MS2 predicts that cassiterite (tin dioxide) has an isotropic shear modulus of 90.5 GPa, an isotropic Young's modulus of 234 GPa, an isotropic Poisson's ratio of 0.291, an elastic constant C11 of 230 GPa, an elastic constant C12 of 154 GPa and an elastic constant C13 of 136 GPa. In experiments on it, the shear modulus is 101.8 GPa (rutile), the Young's modulus is 263 GPa (298 K), the Poisson's ratio is 0.29 (single crystal, Voigt-Reuss-Hill average of ultrasonic elastic constants), the C11 is 261.7 GPa (cassiterite (rutile structure), 298 K), the C12 is 177.2 GPa (single crystal) and the C13 is 155.5 GPa (cassiterite (rutile structure), 298 K).

r2SCAN0 predicts that cesium arsenide (space group P6_3cm) has a lattice constant a of 10.829 Å and a lattice constant c of 11.211 Å. Experiment gives it a = 10.783, c = 11.147 Å (293 K, diffraction).

evGW0 gives wurtzite GaN (space group P63mc) (on the r2SCAN structure) a calculated band gap of 3.64 eV. In experiments on it, the band gap is 3.4 eV (wurtzite, optical).

r2SCAN+D3 predicts that molybdite (molybdenum(VI) oxide) (remark: D3 may have made this false; the highest polar mode's) has a TO phonon at Γ of 1054 cm⁻¹.